{"compound": "ordered In0.5Ga0.5Sb", "space_group": "Pmc21", "method": "DFT (LDA)", "enthalpy of formation [eV per atom]": -0.08}
{"compound": "potassium cadmium thorium sulfide (K2CdThS4)", "space_group": "P2/m", "method": "DFT (r2SCAN)", "enthalpy of formation [eV per atom]": -1.67}
{"compound": "lanthanum nickel zinc germanide (LaNiZnGe2)", "space_group": "I-4m2", "method": "hybrid DFT (HSE06)", "remark": "doubtful: it includes the strain energy of another functional's geometry", "enthalpy of formation [eV per atom]": -0.67}
{"compound": "Ti4TaW3Al2 intermetallic", "space_group": "P4mm", "method": "AM05", "remark": "doubtful: it includes the strain energy of another functional's geometry", "enthalpy of formation [eV per atom]": -0.18}
{"compound": "CsLaSTe", "space_group": "R3m", "method": "DFT (r2SCAN)", "enthalpy of formation [eV per atom]": -1.96}
{"compound": "lanthanum zinc germanide (LaZn2Ge2)", "space_group": "P-3m1", "method": "DFT (PBEsol)", "enthalpy of formation [eV per atom]": -0.39}
{"compound": "InSbSeTe2", "space_group": "C2/m", "method": "HSE06+D3(BJ)", "enthalpy of formation [eV per atom]": -0.33}
{"compound": "ZrRuZn intermetallic", "space_group": "P-62m", "method": "AM05", "remark": "doubtful: it includes the strain energy of another functional's geometry", "enthalpy of formation [eV per atom]": -0.34}
{"compound": "InB4Sb5", "space_group": "Imm2", "method": "vdW-DF-cx", "remark": "doubtful: it includes the strain energy of another functional's geometry", "enthalpy of formation [eV per atom]": 0.42}
{"compound": "SrNiSeO6", "space_group": "P312", "method": "DFT (r2SCAN)", "enthalpy of formation [eV per atom]": -1.45}
{"compound": "ordered Cs0.5Rb0.5Br0.75I0.25", "space_group": "Cmmm", "method": "BEEF-vdW", "enthalpy of formation [eV per atom]": -1.92}
{"compound": "Zn2CuAl3", "space_group": "P-3m1", "method": "hybrid DFT (HSE06)", "enthalpy of formation [eV per atom]": 0.11}
{"compound": "TiCu3 intermetallic", "space_group": "Fm-3m", "method": "DFT (r2SCAN)", "enthalpy of formation [eV per atom]": -0.07}
{"compound": "Ba3Mg2Cu2As4", "space_group": "P-3m1", "method": "DFT (LDA)", "remark": "doubtful: it includes the strain energy of another functional's geometry", "enthalpy of formation [eV per atom]": -0.84}
{"compound": "RbO2F2", "space_group": "C2/m", "method": "hybrid DFT (HSE06)", "enthalpy of formation [eV per atom]": -0.78}
{"compound": "cesium tantalum arsenide (CsTaAs2)", "space_group": "I-42d", "method": "hybrid DFT (HSE06)", "enthalpy of formation [eV per atom]": -0.31}
{"compound": "Cu2In2STe2Se", "space_group": "P1", "method": "DFT (LDA)", "enthalpy of formation [eV per atom]": -0.35}
{"compound": "Rb4AuCl3", "space_group": "Cmmm", "method": "DFT (PBEsol)", "enthalpy of formation [eV per atom]": -1.50}
{"compound": "Sc3Pt2", "space_group": "P-3m1", "method": "MS-B86bl", "enthalpy of formation [eV per atom]": -1.08}
{"compound": "Cs2CaCdBi2 intermetallic", "space_group": "P-4m2", "method": "DFT (PBEsol)", "enthalpy of formation [eV per atom]": -0.59}
{"compound": "cesium vanadium arsenide (CsVAs2)", "space_group": "Fd-3m", "method": "DFT (r2SCAN)", "enthalpy of formation [eV per atom]": -0.42}
{"compound": "CuAu-ordered CuInS2", "space_group": "P-4m2", "method": "PBEsol+D3(BJ)", "enthalpy of formation [eV per atom]": -0.57, "measured": "CuInS2 (I-42d): formation enthalpy = -221.7 kJ/mol, or -0.5744 eV/atom"}
{"compound": "HfPtRhIn intermetallic", "space_group": "F-43m", "method": "DFT (r2SCAN)", "enthalpy of formation [eV per atom]": -0.85}
{"compound": "W2N", "space_group": "Pmmn", "method": "PET-OMat-S (machine-learned potential)", "enthalpy of formation [eV per atom]": -0.17, "measured": "W2N (face-centred cubic, Fm-3m): formation enthalpy = -17.2 kcal/mol"}
{"compound": "Nb2AlC", "space_group": "R-3m", "method": "hybrid DFT (HSE06)", "enthalpy of formation [eV per atom]": -0.56}
{"compound": "NiCu2 intermetallic", "space_group": "Cmcm", "method": "PET-OMat-S (machine-learned potential)", "enthalpy of formation [eV per atom]": 0.02}
{"compound": "La2CCl2", "space_group": "P-3m1", "method": "TM", "remark": "doubtful: it includes the strain energy of another functional's geometry", "enthalpy of formation [eV per atom]": -1.49}
{"compound": "KIF6", "space_group": "R-3", "method": "DFT (r2SCAN)", "enthalpy of formation [eV per atom]": -2.05}
{"compound": "BaSrAg2SbAs", "space_group": "C2/m", "method": "hybrid DFT (HSE06)", "enthalpy of formation [eV per atom]": -0.89}
{"compound": "Zn3S2Te", "space_group": "R3m", "method": "DFT (PBEsol)", "enthalpy of formation [eV per atom]": -0.62}
{"compound": "W2IrRu intermetallic", "space_group": "Cmmm", "method": "hybrid DFT (HSE06)", "remark": "doubtful: it includes the strain energy of another functional's geometry", "enthalpy of formation [eV per atom]": -0.13}
{"compound": "Ti2Se", "space_group": "P63/mmc", "method": "DFT (r2SCAN)", "enthalpy of formation [eV per atom]": -0.82}